Ba3Hg2P4 (space group C2/m) was studied in PET-OMAD-S (machine-learned potential), where its cell volume per atom equals 26.7 Å³ per atom.
The neutral tellurium vacancy (site 4 of 5) in monoclinic Ge₂Sb₄S₃Te₅ (space group Cm) (42-atom cell, from the pure elements) was studied in rVV10, where its E_f equals 1.28 eV.
Within PBEsol+SOC, tetragonal GdRu₂Si₂ (space group I4/mmm) is found to have a DOS near E_F (about ±0.4 eV) of 0.558 states/eV per atom, a maximum local spin moment of 6.769 μB and a magnitude of the largest atomic orbital magnetic moment of 0.026 μB. Measurements on it find an ordered moment of 6.98 μB (for Gd, at 5 K, by neutron diffraction, on a powder).
orthorhombic Ag₂In₂GaSn₃ (space group C222) was studied in DFT-PBEsol (remark: doubtful: the cell and its end members may not have kept one structure), where its E_mix (ref. Ag₂In₃Sn₃ and Ag₂Ga₃Sn₃, both C222) equals 6.734 meV atom⁻¹.
Within DFT-HSE06, a neutral Y interstitial in YScRuAg (space group P4mm) (32-atom cell, from the pure elements) (remark: doubtful: it includes the strain energy of another functional's geometry) is found to have an E_f of 5.17 eV.
Within r2SCAN+SOC, the neutral zinc vacancy in tetragonal IrZnGa₄ (space group I4/mcm) (24-atom cell) is found to have a DOS near E_F (about ±0.4 eV) of 0.392 states/eV per atom.
Within HISS, neutral interstitial scandium in triclinic Sc₆C₂PSe₃ (space group P1̄) (36-atom cell) is found to have a DOS near E_F (about ±0.4 eV) of 0.284 states/eV per atom.
Within DFT-r2SCAN, monoclinic Ga₇AlN₆P₂ (space group Cm) is found to have a lattice parameter a of 12.45 Å, a lattice parameter b of 3.338 Å and a unit cell dimension c of 11.52 Å.
Within MACE-MPA-0 (machine-learned potential), the (110) surface of Ag2Cu3Al8 (space group Cmmm) (6.8 Å film) is found to have a surface energy σ of 0.86 J/m^2.
Within DFT-HSE06, the (101̄0) surface of hexagonal Mg₃PtGa₃Ge₂ (space group P6̄2m) (11.7 Å film) is found to have a calculated bandgap energy of 0.00 eV.
Neutral boron at an interstitial site in rhombohedral La₂Rh₃Ge (space group R3̄m) (24-atom cell) was studied in DFT-r2SCAN, where its maximum displacement of a host atom from its unrelaxed position equals 0.644 Å.
Ti9Al3C2N (space group P-3m1) was studied in DFT-PBEsol, where its formation enthalpy equals -0.79 eV per atom.
The (110) surface of MgZnTe2 (space group I-42d) (6.7 Å film) was studied in r2SCAN+rVV10, where its E_vac − E_VBM equals 5.71 eV.
The neutral plutonium vacancy in cubic PuAl₃ (32-atom cell, Pu-rich) was studied in DFT-PBEsol, where its E_f equals 3.02 eV.
Within DFT-PBEsol, trigonal YbZn₂As₂ (space group P3̄m1) (remark: doubtful) is found to have a DOS near E_F (about ±0.4 eV) of 2.304 states/eV per atom.
tetragonal Nb₈Ru (space group I4/mmm) was studied in PET-OMat-S (machine-learned potential) (remark: without LO-TO splitting), where its highest optical phonon frequency at Γ equals 217 cm^-1.
The (112̄0) surface of trigonal AlGeP (space group P3m1) (9.8 Å film) was studied in DFT-r2SCAN, where its mean distance to the closest neighbouring atom equals 2.357 Å, its film thickness measured between the outermost atomic centers equals 8.739 Å and its minimum interatomic distance equals 2.291 Å.
Within DFT-r2SCAN, the (110) surface of tetragonal Pd₈Sn (space group I4/mmm) (11.7 Å film) is found to have a surface energy σ of 1.67 J/m^2.
The neutral zinc vacancy (site 1 of 4) in rhombohedral ZnO (space group R3m) (32-atom cell) was studied in DFT-PBEsol (remark: doubtful: the moment doesn't fit the electron count, so bands are partly filled on this k-mesh), where its total spin magnetic moment of the cell equals 1.363 μB and its maximum local spin moment equals 0.291 μB.
A neutral selenium-on-sulfur antisite defect (site 2 of 3) in triclinic Zn₂SSe (space group P1) (36-atom cell, from the pure elements) was studied in DFT-HSE06 (remark: doubtful: it includes the strain energy of another functional's geometry), where its E_f equals 0.23 eV.
Within PBEsol+SOC, a substitutional zirconium impurity at the tantalum site (site 2 of 4) in trigonal Ta₄V₅WC₅ (space group P3m1) (25% Zr) is found to have a DOS near E_F (about ±0.4 eV) of 0.568 states/eV per atom.
Within SCAN+rVV10, the (010) surface of monoclinic CaBiO₂Cl (space group P2₁/m) (10.2 Å film) is found to have a calculated minimum direct band gap of 3.410 eV.
The (0001) surface of rhombohedral Co₂Se₃ (space group R3̄c) (5.2 Å film) was studied in MS-PBEl, where its magnetic moment per atom equals 0.20 μ_B/atom.
Within DFT-r2SCAN, the (100) surface of tetragonal La₃GeN (space group P4/mbm) (3.5 Å film) is found to have a surface energy σ of 0.88 J/m^2.
Within DFT-r2SCAN, the neutral zirconium vacancy (5-fold site) in monoclinic Zr₂Ti₅NiSi₈ (space group Pm) (32-atom cell, from the pure elements) is found to have an E_f of 3.53 eV.
Within DFT-PBEsol, neutral oxygen at an interstitial site in cubic NbCo₄Ag (space group F4̄3m) (24-atom cell, from the pure elements) is found to have an E_f of -0.47 eV.
Within MEAM (force field), tetragonal CrFeCo₂ (space group I4̄m2) is found to have a VRH shear modulus G of 58.91 GPa, an aggregate Young's modulus Y (VRH) of 160.9 GPa, a single-crystal elastic constant C11 of 249.8 GPa, a single-crystal elastic constant C12 of 190.5 GPa, a single-crystal elastic constant C13 of 165.7 GPa and a single-crystal elastic constant C33 of 254.3 GPa.
Al substituting for In in ZrIr2In (space group I4/mmm) (1 in 8) was studied in BLYP (remark: doubtful: it includes the strain energy of another functional's geometry), where its substitutional energy equals -1.71 eV.
A substitutional cadmium impurity at the yttrium site (site 1 of 2) in cubic Y₂O₃ (space group Ia3̄) (1 in 16) was studied in r2SCAN+D3(BJ), where its total spin magnetic moment of the cell equals 1 μB and its maximum local spin moment equals 0.128 μB.
The (112̄0) surface of hexagonal Fe₇Co (space group P6̄m2) (4.9 Å film) was studied in DFT-PBEsol (remark: doubtful), where its mean distance to the closest neighbouring atom equals 2.278 Å, its film thickness measured between the outermost atomic centers equals 3.489 Å and its minimum interatomic distance equals 2.244 Å.
Within DFT-r2SCAN, the (010) surface of orthorhombic Ag₂GeS₂Te (space group Imm2) (5.9 Å film) is found to have a surface energy σ of 0.28 J/m^2.
The (001) surface of cubic TaSn (space group P2₁3) (10.8 Å film) was studied in r2SCAN+SOC, where its calculated bandgap energy equals 0.00 eV.